DFT (PBEsol) run on MnFe4PdCo2 in Pmmm finished: E_form = 0.09 eV/atom
DFT (LDA) run on VPt2S6 in R-3, #148, moments aligned ferromagnetically (remark: doubtful: it includes the strain energy of another functional's geometry) finished: E_form = -0.57 eV/atom
DFT (r2SCAN) run on Cs4KCuO2S in P4/mmm, #123 finished: E_form = -1.17 eV/atom
SevenNet-l3i5 (machine-learned potential) run on Ba2ScSe4 in I4/mmm, #139 finished: E_form = -1.73 eV/atom
DFT (r2SCAN) run on Ti2Ni7 in C2/m finished: E_form = -0.31 eV/atom
DFT (r2SCAN) run on FeNi7 in P-6m2, #187 finished: E_form = -0.02 eV/atom
hybrid DFT (HSE06) run on HfNi3 in Pmmn, #59 finished: E_form = -0.42 eV/atom; vs observed: HfNi3 (P63/mmc): formation enthalpy -200 kJ/mol
hybrid DFT (HSE06) run on Mg5VO6 in C2/m (remark: doubtful: it includes the strain energy of another functional's geometry) finished: E_form = -2.79 eV/atom
TM run on W2Ru6SiGe3 in I4mm (remark: doubtful: it includes the strain energy of another functional's geometry) finished: E_form = -0.32 eV/atom
PET-MAD-S 1.6 (machine-learned potential) run on Hf4InSn in Cmmm finished: E_form = -0.23 eV/atom
rev-vdW-DF2 run on WPtS4 in P-3m1, #164 finished: E_form = -0.52 eV/atom
hybrid DFT (HSE06) run on V6PdSn in P3, #143 finished: E_form = -0.13 eV/atom
MACE-MPA-0+D3(BJ) (machine-learned potential) run on C10H18Br2N4Se2Sn in P-1, #2 finished: E_form = -0.22 eV/atom
vdW-DF-C09 run on Bi2GeN2O2 in P-3m1, #164 finished: E_form = -0.28 eV/atom
DFT (PBEsol) run on NbVO5 in P4/nmm, #129 finished: E_form = -2.56 eV/atom
DFT (PBEsol) run on Ge3Sn2SeTe4 in Imm2 finished: E_form = -0.17 eV/atom
DFT (LDA) run on HfTaGaC in P-3m1, #164 (remark: doubtful: it includes the strain energy of another functional's geometry) finished: E_form = -0.72 eV/atom
DFT (PBEsol) run on ZnCu2Al2Se6 in P1 finished: E_form = -0.49 eV/atom
DFT (PBEsol) run on Y3RuTl3Ge2 in P-62m finished: E_form = -0.47 eV/atom
hybrid DFT (HSE06) run on CaCu2Si2 in I4/mmm, #139 (remark: doubtful: it includes the strain energy of another functional's geometry) finished: E_form = -0.37 eV/atom
BLYP run on NaBiSn2O6 in Cmm2, #35 (remark: doubtful: it includes the strain energy of another functional's geometry) finished: E_form = -1.27 eV/atom
DFT (PBEsol) run on SmMnSi in P4/nmm, #129 finished: E_form = -0.47 eV/atom
SCAN+rVV10 run on zinc metagermanate in P21/m, #11 (remark: doubtful: it includes the strain energy of another functional's geometry) finished: E_form = -1.76 eV/atom
DFT (LDA) run on RbCN in Pmmn finished: E_form = -0.24 eV/atom; vs observed: RbCN (Fm-3m): formation enthalpy -117 kJ/mol, or -0.404 eV/atom (298.15 K)
DFT (r2SCAN) run on Mg6OsS6O2 in I4/mmm, #139 finished: E_form = -1.47 eV/atom
RPA@r2SCAN run on Al3S4 in C2/m, #12 finished: E_form = -1.18 eV/atom
hybrid DFT (HSE06) run on V5Fe in Cmmm, #65 finished: E_form = 0.06 eV/atom
PET-MAD-S 1.6 (machine-learned potential) run on NaInAs in C2/m, #12 finished: E_form = -0.49 eV/atom
DFT (r2SCAN) run on Sn2Zn2SeTe3 in I4/mmm finished: E_form = -0.24 eV/atom
SG4 run on Hf2Ti2N in Cmmm, #65 finished: E_form = -0.79 eV/atom
BEEF-vdW run on Sr6FeCoC8 in P-1 (remark: doubtful: it includes the strain energy of another functional's geometry) finished: E_form = -0.07 eV/atom
PET-OMAD-S (machine-learned potential) run on CsKNa2Zn4P4 in I4mm, #107 finished: E_form = -0.39 eV/atom